Calculated properties

crystal	space group	system	method	remark	result	experimental value
Cs₂Pb₂Cl₃Br₃	No. 99	-	GGA-PBEsol	-	V/N 38 Å3/atom	-
In₂GaAl₂P₅	No. 160	uniaxially strained by +3.6% along [11̄00], zero transverse strain	GGA-PBEsol	-	energy relative to the unstrained structure 11.84 meV/atom; axial stress under uniaxial loading (tensile positive) 4.620 GPa	-
HfWO4	Pc	-	GGA-PBEsol	doubtful: it includes the strain energy of another functional's geometry	E_f -2.6 eV per atom	-
AlGa3O6	Cm	+1% uniaxial strain along [001]	GGA-PBE	-	longest center-to-vertex distance in the Ga coordination polyhedron 2.104 Å; strain averaged over the two transverse directions -0.310 %	-
InGa	No. 166	-	DFT-LDA	doubtful	density of states within about 0.2 eV of the Fermi energy 0.355 states/eV per atom; Fermi velocity averaged over the Fermi surface 14.28 10⁵ m/s	-
HfNi₃B₄	No. 176	-	GGA-PBE	-	unit-cell parameter a 7.377 Å; c 3.185 Å	-
Ga₃As₂Sb	No. 44	biaxially strained by -2% in the (100) plane	MACE-MPA-0+D3(BJ) (machine-learned potential)	-	lowest zone-center optical phonon frequency (negative if imaginary) 60.45 cm-1	-
LaC₂	No. 139	using the YC₂ cell parameters	r²SCAN	-	density of states within about 0.2 eV of the Fermi energy 0.262 states/eV per atom; Fermi velocity averaged over the Fermi surface 8.777 10⁵ m/s	-
Mg5Hg3	P63/mcm	-	revTPSS	doubtful	density of states within about 0.4 eV of the Fermi energy 0.311 states/eV per atom	-
GeSb₂SeTe₃	-	atomically thin sheet	GGA-PBEsol	-	computed bandgap 0.2 eV	-
Na₃CuI₄	No. 166	using the Ag₃CuI₄ cell parameters	GGA-PBE	-	⟨d_NN⟩ 3.000 Å; average distance from the Na site to its 6 nearest neighbors 3.083 Å	-
CdCrSeTe	No. 160	-	GGA-PBEsol	-	V/N 28 Å3/atom	-
Ga₅AlP₄As₂	No. 156	-1.6% uniaxial strain parallel to [112̄0]	GGA-PBEsol	-	energy relative to the unstrained structure 2.045 meV/atom; axial stress under uniaxial loading (tensile positive) -1.897 GPa	-
CoCrS2Br2	-	sheet	optB88-vdW	-	net spin moment 0.5 μB/atom	-
Ge₂SSe	No. 31	-	optB88-vdW	-	computed bandgap 1.0 eV	Ge2SSe (alloy, Pnma): band gap = 1.38 eV (polarised absorption and photoreflectance)
Pb₂ZrNbO₆	No. 123	+3% uniaxial strain parallel to [001]	TPSS	-	density of states within about 0.2 eV of the Fermi energy 0.350 states/eV per atom; energy relative to the unstrained structure 9.549 meV/atom; axial stress under uniaxial loading (tensile positive) 7.149 GPa	-